We ran SevenNet-0 (machine-learned potential) on NaRhCl$_6$ [R-3] (remark: doubtful: it relaxed to a cell whose proportions differ from the given one's by over 8%) and found that its volume is 26 A^3/atom.

When Zr$_2$P$_2$O [C2/m] is calculated with SG4, the volume is 18 A^3/atom.

When vanadium diphosphide [C2/m] is calculated with hybrid DFT (HSE06), the volume is 13 A^3/atom.

We ran hybrid DFT (HSE06) on PbSiO3 [Pm-3m] and found that its volume is 10 A^3/atom. Experiment gives PbSiO3 (P2/c) a volume of 14.79 Å³/atom (diffraction).

We ran r2SCAN+SOC on Mo$_3$Rh$_2$Cu$_3$ [P-4m2] and found that its volume is 14 A^3/atom.

We ran DFT (PBEsol) on LiLu2RuO6 [P21/c] (-2.4% uniaxial strain along [010]) and found that its volume is 11 A^3/atom.

We ran hybrid DFT (HSE06) on Mg$_2$AuGa$_3$ [Pmm2] and found that its volume is 19 A^3/atom.

We ran PBE0 on Ag$_3$RbS$_2$ [P-4m2] (under an applied pressure of 0.5 GPa) and found that its volume is 24 A^3/atom. Measurements on Ag3RbS2 (C2/m) at ambient pressure find a volume of 23.08 Å³/atom (diffraction).

When HfZrSi$_2$As$_2$ [P4mm] is calculated with DFT (PBEsol), the volume is 17 A^3/atom.

When Au$_2$CdGeSe$_2$S$_2$ [P1] is calculated with DFT (r2SCAN), the volume is 25 A^3/atom.

We ran MACE-MPA-0 (machine-learned potential) on CsMg$_4$PAs$_2$ [P4/mmm] (under an applied pressure of 1.5 GPa) and found that its volume is 25 A^3/atom.

When Sc$_2$TeS [P6$_3$/mmc] is calculated with DFT (PBEsol), the volume is 20 A^3/atom.

When VTaGe$_4$ [C2/m] (under an applied pressure of 5 GPa) is calculated with DFT-LDA, the volume is 15 A^3/atom.

We ran MACE-MPA-0 (machine-learned potential) on TaMo8 [I4/mmm] (at 4.5 GPa) and found that its volume is 16 A^3/atom.

When Mg$_3$In$_2$O$_6$ [R3m] is calculated with r2SCAN+D3(BJ)-ATM, the volume is 13 A^3/atom.

When NS2O [P-1] (at 2 GPa) is calculated with HSE06+D3(BJ), the volume is 16 A^3/atom.